Calculated properties

- InGaPAs (R3m), +0.75% uniaxial strain along [0001]: GFN1-xTB (tight binding) E<sub>strain</sub> 0.412 meV atom⁻¹, axial stress under uniaxial loading (tensile positive) 0.717 GPa
- ZnAl<sub>2</sub>S<sub>4</sub>, atomically thin sheet: PBE+D3 mean in-plane stiffness (2D Young's modulus) 117.9 N/m
- B2SbAs (P-4m2): r2SCAN Debye temperature from elastic constants 566.8 K
- BaSrPt<sub>2</sub>As<sub>2</sub> (P-3m1): PET-OMAD-S (machine-learned potential) G<sub>VRH</sub> 25.09 GPa, isotropic Young's modulus in the Voigt–Reuss–Hill (VRH) scheme 67.45 GPa, C<sub>11</sub> 137.5 GPa, C<sub>12</sub> 99.80 GPa, C<sub>13</sub> 37.87 GPa, C<sub>33</sub> 80.17 GPa
- In<sub>2</sub>AlAs<sub>2</sub>Sb (P3m1), -1.6% biaxial strain in the (0001) plane: r2SCAN volume 28 A^3/atom
- Mg5S4Se (R3m): PBE volume 24 A^3/atom
- Cu<sub>2</sub>GaAlO<sub>4</sub> (P2/m): PBE (remark: doubtful) hole effective mass (harmonic mean over directions) 1.091 m0
- Si-I: PBE Poisson's ratio (Hill) 0.217, theoretical Vickers hardness (H<sub>v</sub>, empirical model) 9.351 GPa, aggregate compressional wave velocity V<sub>P</sub> 8.725 km/s, S-wave velocity of the polycrystalline material 5.244 km/s, Debye temperature from elastic constants 628.8 K [measured: Poisson's ratio = 0.223, Vickers hardness = 12 GPa, longitudinal speed of sound = 8.95 km/s (298 K, isotropic average from elastic moduli), transverse speed of sound = 5.35 km/s (298 K, isotropic average from elastic moduli), Debye temperature = 645 K (compiled low-temperature limit)]
- TiNiSi (F-43m): PBE (remark: without LO-TO splitting) maximum zone-center phonon frequency (no LO-TO splitting) 329 1/cm
- AsGaAlP<sub>3</sub> (P3m1), on the lattice of InGaAlP3: PBEsol electronic density of states near the Fermi level (within about 0.2 eV) 0.266 states/eV per atom
- BaFe<sub>2</sub>HfO<sub>6</sub> (R3): PBE a 5.495 angstrom, cell parameter along the c axis 14.56 angstrom, density ρ 6.850 g/cm³, mean nearest-neighbor separation 2.034 angstrom
- ZrTiTa<sub>2</sub>Si<sub>2</sub> (Amm2), at 12 GPa: PBE calculated band-gap energy 0.0 eV
- ordered Si<sub>0.5</sub>Ge<sub>0.5</sub> (P-6m2), -1% biaxial strain in the (10-10) plane: MACE-MPA-0 (machine-learned potential) (remark: without LO-TO splitting) maximum zone-center phonon frequency (no LO-TO splitting) 407 1/cm [measured: Si0.5Ge0.5 (diamond-type random alloy, Fd-3m): highest zone-centre phonon = 490 cm⁻¹ (film, 300 K, Raman scattering)]
- Ca<sub>3</sub>ZnO<sub>4</sub> (P4/mmm): SevenNet-l3i5 (machine-learned potential) C<sub>44</sub> 68.80 GPa, Poisson's ratio (Hill) 0.243, aggregate compressional wave velocity V<sub>P</sub> 7.130 km/s, S-wave velocity of the polycrystalline material 4.154 km/s, Debye temperature from elastic constants 580.4 K
- Al<sub>4</sub>N<sub>3</sub>P (P3m1): r2SCAN+D3(BJ) (remark: doubtful: the cell may not be fully relaxed) volume 17 A^3/atom
- TiGaSb (Fdd2), +1.6% biaxial strain in the (010) plane: LDA volume 18 A^3/atom
- cubic AlSb: r2SCAN volume 30 A^3/atom [measured: volume = 28.86 Å³/atom (diffraction)]
- CdI<sub>2</sub>, atomically thin sheet, +1% biaxial strain in its plane: vdW-DF2 (remark: without LO-TO splitting) maximum zone-center phonon frequency (no LO-TO splitting) 132 1/cm
- rhombohedral BiFeO<sub>3</sub>, at 6 GPa: WC maximum atom-resolved spin moment 3.583 μB [measured: BiFeO3 (R3c) at ambient pressure: ordered moment = 3.8 μB (for Fe, approximate)]
- ZrTiGe<sub>2</sub>Si<sub>2</sub> (C2): PBEsol a 5.011 angstrom, b lattice parameter 8.574 angstrom, cell parameter along the c axis 5.082 angstrom, density ρ 5.950 g/cm³, mean nearest-neighbor separation 2.628 angstrom, ∠(a, c) of the conventional cell 119.5 °
- LiSbO<sub>2</sub> (R-3m): MACE-MPA-0 (machine-learned potential) C<sub>44</sub> 30.74 GPa, Poisson's ratio (Hill) 0.397, aggregate compressional wave velocity V<sub>P</sub> 4.487 km/s, S-wave velocity of the polycrystalline material 1.858 km/s, Debye temperature from elastic constants 266.1 K
- ordered HgS<sub>0.5</sub>Se<sub>0.5</sub> (P3m1), -1% uniaxial strain along [0001]: vdW-DF lowest zone-center optical phonon frequency (negative if imaginary) 21.69 1/cm
- NbN (P6<sub>3</sub>mc): PBE bulk elastic modulus 226 GPa [measured: NbN (hexagonal epsilon-NbN, P63/mmc): bulk modulus = 373.3 GPa (ceramic, 300 K, ultrasonic interferometry)]
- ordered In<sub>0.2</sub>Ga<sub>0.8</sub>As (R3m): PET-OMat-S (machine-learned potential) (remark: without LO-TO splitting) maximum zone-center phonon frequency (no LO-TO splitting) 255 1/cm
- CdCl<sub>2</sub> (Pnnm): PBEsol lowest zone-center optical phonon frequency (negative if imaginary) 52.35 1/cm, mean electronic dielectric constant ε<sub>∞</sub> 3.918, static refractive index n(0) averaged over directions 1.980 [measured: CdCl2 (R-3m): refractive index = 1.85 (at 589 nm, middle principal value)]
- PbNbCSn (P3m1), on the lattice of PbTiCSn: PBEsol electronic density of states near the Fermi level (within about 0.2 eV) 0.743 states/eV per atom
- TiAl (R-3m): PBE volume 17 A^3/atom
- SnZrGe<sub>2</sub> (P-4m2): MACE-MPA-0 (machine-learned potential) (remark: without LO-TO splitting) maximum zone-center phonon frequency (no LO-TO splitting) 170 1/cm
- AgCu2Au (P3m1), +2.4% biaxial strain in the (10-10) plane, other dimensions held: PBEsol calculated band-gap energy 0.0 eV
- CuAgGa<sub>2</sub>Se<sub>4</sub> (I-4): r2SCAN heat of formation -0.5 eV atom⁻¹
- NaCl-type MgSe: PBEsol bulk elastic modulus 65 GPa [measured: bulk modulus = 62.8 GPa (powder, energy-dispersive X-ray diffraction under pressure)]
- zinc-blende GaP, +2.4% biaxial strain in the (001) plane, other dimensions held: PBE E<sub>strain</sub> 11.93 meV atom⁻¹, mean in-plane normal stress in the tension-positive convention 3.809 GPa